DFT results

| compound | space group | system | method | remark | result | observed |
|---|---|---|---|---|---|---|
| C8H18N2Se4 | C2/m | - | HSE06+D3(BJ) | doubtful | hole effective mass (harmonic mean over directions) 2.306 m_0 | - |
| α-NbO2 | I41/a | at 1.5 GPa | r²SCAN | - | volume 11.7 Å³/atom | NbO2 (I41/a) at ambient pressure: volume 11.68 Å³/atom (diffraction) |
| Au3TeSe3Br | R3m | - | PBEsol | doubtful: it relaxed to a cell whose proportions differ from the given one's by over 8%; without LO-TO splitting | highest phonon wavenumber at q = 0 (without LO–TO splitting) 213 cm-1 | - |
| ScAgSi | P-62m | - | SCAN | doubtful: it includes the strain energy of another functional's geometry | heat of formation -0.60 eV atom⁻¹ | - |
| C4HN5 | P21/c | at 6 GPa | HSE06+D3(BJ) | - | calculated electronic band gap 4.81 eV | - |
| C6H8Cl6Cu2N4 | P-1 | -0.8% biaxial strain in the (001) plane | HSE06+D3(BJ) | not the ground state | calculated electronic band gap 2.50 eV | - |
| In6AsN5 | P31m | - | PBEsol | without LO-TO splitting | highest phonon wavenumber at q = 0 (without LO–TO splitting) 554 cm-1 | - |
| MgZr2Pt9 | P4/mmm | - | EAM (force field) | - | polycrystalline shear modulus in the Voigt-Reuss-Hill approximation 16.60 GPa; Young's modulus (Voigt–Reuss–Hill average) 47.73 GPa; elastic stiffness constant C11 145.7 GPa; elastic stiffness constant C12 125.1 GPa; elastic stiffness constant C13 163.2 GPa; elastic stiffness constant C33 211.2 GPa | - |